Computed values

According to hybrid DFT (HSE06), a neutral Pt vacancy in half-Heusler ScPtSb (space group F-43m) (24-atom cell) has a calculated largest energy gap near the Fermi level of 0.479 eV and a calculated gap between the highest occupied and lowest unoccupied levels of 0.479 eV. At the HSE06@PBE level, ordered Ga<sub>0.5</sub>Al<sub>0.5</sub>N (space group P3m1) (+0.5% biaxial strain in the (0001) plane) shows a calculated largest energy gap near the Fermi level of 4.184 eV and a calculated gap between the highest occupied and lowest unoccupied levels of 4.184 eV. According to DFT (PBEsol), a Sn dopant on a Ga site (site 1 of 2) in ordered Al₀.₅In₀.₅GaO₃ (space group R3, no. 146) (site fraction 1/8) has a calculated largest energy gap near the Fermi level of 2.220 eV and a calculated gap between the highest occupied and lowest unoccupied levels of 0.000 eV. At the HSE03 level, LiNbO3-type LiTaO<sub>3</sub> shows a calculated largest energy gap near the Fermi level of 5.055 eV and a calculated gap between the highest occupied and lowest unoccupied levels of 5.055 eV. As measured, LiTaO3 (R3c) has a band gap of 4.71 eV (UV absorption edge). At the r2SCAN+D3(BJ) level, S substituting for P (site 4 of 6) in GaAl7P8 (space group Pm) (1 in 16) shows a calculated largest energy gap near the Fermi level of 2.054 eV and a calculated gap between the highest occupied and lowest unoccupied levels of 0.000 eV. At the DFT (PBEsol) level, ordered ZnS<sub>0.5</sub>Te<sub>0.5</sub> (space group R3m) shows a calculated largest energy gap near the Fermi level of 0.271 eV and a calculated gap between the highest occupied and lowest unoccupied levels of 0.271 eV. As measured, ZnS0.5Te0.5 (alloy) has a band gap of 2.36 eV. According to DFT (PBE), a Zn-on-Ga substitution in gallium nitride (GaN) (dopant: Zn, 12.5%) has a calculated largest energy gap near the Fermi level of 1.571 eV and a calculated gap between the highest occupied and lowest unoccupied levels of 0.000 eV. Experimentally, undoped GaN (wurtzite, P63mc) has a band gap of 3.51 eV (2 K). At the vdW-DF-C09 level, Cl substituting for O in YAgO2 (space group P63/mmc) (1 in 16) (remark: doubtful: the moment doesn't fit the electron count, so bands are partly filled on this k-mesh) shows a calculated largest energy gap near the Fermi level of 1.940 eV and a calculated gap between the highest occupied and lowest unoccupied levels of 0.000 eV. According to DFT (PBE), a B-on-Si substitution (site 2 of 2) in ordered Ge<sub>0.25</sub>Si<sub>0.75</sub>O<sub>2</sub> (space group C2/m) (1 of 9 replaced) has a calculated largest energy gap near the Fermi level of 3.277 eV and a calculated gap between the highest occupied and lowest unoccupied levels of 0.000 eV. According to DFT (PBEsol), a Sb-on-Zr substitution in ordered Hf<sub>0.5</sub>Zr<sub>0.5</sub>O<sub>2</sub> (space group C2/m) (dopant: Sb, 16.7%) has a calculated largest energy gap near the Fermi level of 2.191 eV and a calculated gap between the highest occupied and lowest unoccupied levels of 0.258 eV. According to DFT (PBEsol), Na2FBr (space group R-3m) has a calculated largest energy gap near the Fermi level of 3.007 eV and a calculated gap between the highest occupied and lowest unoccupied levels of 3.007 eV. According to DFT (PBE), a Cl-on-S substitution (site 1 of 3) in tin platinum sulfide (Sn<sub>2</sub>PtS<sub>6</sub>) (space group P-3m1) (1 of 24 replaced) has a calculated largest energy gap near the Fermi level of 0.658 eV and a calculated gap between the highest occupied and lowest unoccupied levels of 0.000 eV. According to AM05, a neutral H interstitial in Mg4SnSiO8 (space group F-43m) (28-atom cell) has a calculated largest energy gap near the Fermi level of 2.668 eV and a calculated gap between the highest occupied and lowest unoccupied levels of 0.000 eV. According to DFT (PBE), clinopyroxene NaTiSi<sub>2</sub>O<sub>6</sub> has a calculated largest energy gap near the Fermi level of 3.090 eV and a calculated gap between the highest occupied and lowest unoccupied levels of 0.182 eV. At the DFT (LDA) level, ordered Sc<sub>0.5</sub>Al<sub>0.5</sub>N (space group R3m) shows a calculated largest energy gap near the Fermi level of 2.955 eV and a calculated gap between the highest occupied and lowest unoccupied levels of 2.955 eV. At the hybrid DFT (HSE06) level, the neutral Li vacancy in lithium niobium fluoride (LiNbF<sub>6</sub>) (space group R-3) (cell size N<sub>atoms</sub> = 32) shows a calculated largest energy gap near the Fermi level of 6.733 eV, a calculated gap between the highest occupied and lowest unoccupied levels of 0.000 eV, a net μ<sub>spin</sub> per cell of 1 Bohr magnetons and a highest spin moment of any atom of 0.101 Bohr magnetons. According to DFT (PBE), the neutral Ge vacancy (site 1 of 2) in HfZrGe<sub>2</sub>O<sub>8</sub> (space group I-4) (cell size N<sub>atoms</sub> = 24) has a calculated largest energy gap near the Fermi level of 3.099 eV and a calculated gap between the highest occupied and lowest unoccupied levels of 0.575 eV. At the DFT (PBE) level, W substituting for Nb in B-Nb2O5 (space group C2/c) (1 in 8) (remark: doubtful: the moment doesn't fit the electron count, so bands are partly filled on this k-mesh) shows a calculated largest energy gap near the Fermi level of 2.368 eV and a calculated gap between the highest occupied and lowest unoccupied levels of 0.000 eV. Experimentally, undoped Nb2O5 (phase not stated) has a band gap of 3.4 eV (approximate). According to DFT (r2SCAN), ordered Cd<sub>0.75</sub>Zn<sub>0.25</sub>Se (space group P3m1) has a calculated largest energy gap near the Fermi level of 1.164 eV and a calculated gap between the highest occupied and lowest unoccupied levels of 1.164 eV. According to hybrid DFT (HSE06), a Nb-on-Ta substitution (site 1 of 2) in lutetium scandium tantalum oxide (LuScTa<sub>2</sub>O<sub>8</sub>) (space group P2) (1 of 4 replaced) (remark: doubtful) has a calculated largest energy gap near the Fermi level of 1.983 eV and a calculated gap between the highest occupied and lowest unoccupied levels of 1.983 eV. At the SCAN level, a Mo-on-W substitution in hexagonal WSi<sub>2</sub> (space group P6<sub>2</sub>22) (1 of 9 replaced) shows a calculated largest energy gap near the Fermi level of 0.201 eV and a calculated gap between the highest occupied and lowest unoccupied levels of 0.201 eV. In the lab, WSi2 (hexagonal, P6222) shows a band gap of 0.4 eV (film, from temperature dependence of resistivity, resistivity versus temperature). According to r2SCANh, zirconium tin sulfide (ZrSnS<sub>4</sub>) (space group Imma) has a calculated largest energy gap near the Fermi level of 1.270 eV and a calculated gap between the highest occupied and lowest unoccupied levels of 1.270 eV. At the DFT (PBEsol) level, a Hg-on-Ga substitution (site 1 of 2) in indium gallium aluminum nitride (In<sub>3</sub>Ga<sub>2</sub>AlN<sub>6</sub>) (space group Cm) (1 of 6 replaced) shows a calculated largest energy gap near the Fermi level of 0.382 eV and a calculated gap between the highest occupied and lowest unoccupied levels of 0.000 eV. At the HSE06@PBE level, the neutral Se vacancy (site 5 of 5) in Cd<sub>6</sub>SSe<sub>5</sub> (space group Cm) (cell size N<sub>atoms</sub> = 24) shows a calculated largest energy gap near the Fermi level of 1.721 eV and a calculated gap between the highest occupied and lowest unoccupied levels of 1.721 eV. At the DFT (PBE) level, the neutral O vacancy (next to 2 Nb) in barium aluminum niobium oxide (Ba<sub>2</sub>AlNbO<sub>6</sub>) (space group P4/mmm) (cell size N<sub>atoms</sub> = 30) (remark: doubtful: the moment doesn't fit the electron count, so bands are partly filled on this k-mesh) shows a calculated largest energy gap near the Fermi level of 0.774 eV and a calculated gap between the highest occupied and lowest unoccupied levels of 0.000 eV. According to PBE0@PBE, a neutral Se-on-Te antisite (site 2 of 2) in Sb4SSe3Te2 (space group P1) (30-atom cell) has a calculated largest energy gap near the Fermi level of 1.056 eV and a calculated gap between the highest occupied and lowest unoccupied levels of 1.056 eV. At the DFT (PBE) level, Cl substituting for O (site 2 of 4) in HfZrTi2O8 (space group Cmm2) (1 in 16) shows a calculated largest energy gap near the Fermi level of 2.485 eV and a calculated gap between the highest occupied and lowest unoccupied levels of 0.000 eV. According to hybrid DFT (HSE06), the neutral Cl vacancy in hexagonal CsMgCl<sub>3</sub> (space group P6<sub>3</sub>/mmc) (cell size N<sub>atoms</sub> = 30) has a calculated largest energy gap near the Fermi level of 4.105 eV, a calculated gap between the highest occupied and lowest unoccupied levels of 1.455 eV, a net μ<sub>spin</sub> per cell of 1 Bohr magnetons and a highest spin moment of any atom of 0.048 Bohr magnetons. Measurements on undoped CsMgCl3 (P63/mmc) find a band gap of 8.5 eV. According to DFT (PBEsol), indium yttrium aluminum nitride (InYAl<sub>2</sub>N<sub>4</sub>) (space group P3m1) has a calculated largest energy gap near the Fermi level of 1.359 eV and a calculated gap between the highest occupied and lowest unoccupied levels of 1.359 eV. According to r2SCAN0, a Mn-on-Ag substitution in 3R-AgRhO<sub>2</sub> (dopant: Mn, 25%) (remark: doubtful: the moment doesn't fit the electron count, so bands are partly filled on this k-mesh) has a calculated largest energy gap near the Fermi level of 1.373 eV, a calculated gap between the highest occupied and lowest unoccupied levels of 0.000 eV, a net μ<sub>spin</sub> per cell of 4.148 Bohr magnetons and a highest spin moment of any atom of 4.293 Bohr magnetons. As measured, AgRhO2 (R-3m) has an optical gap of 1.7 eV (the onset of absorption, at an unstated temperature, by diffuse reflectance, on a powder in KBr). According to DFT (PBEsol), SrSi2 (space group Pnma) has a calculated largest energy gap near the Fermi level of 0.468 eV and a calculated gap between the highest occupied and lowest unoccupied levels of 0.468 eV. Measurements on SrSi2 (P4332) find a band gap of 0.04 eV (polycrystal, electrical transport). According to HSE06+D3(BJ)-ATM, a vanadium-on-Ti substitution in ordered Hf<sub>0.5</sub>Ti<sub>0.5</sub>Cl<sub>4</sub> (space group P2) (1 of 4 replaced) (remark: doubtful) has a calculated largest energy gap near the Fermi level of 2.538 eV.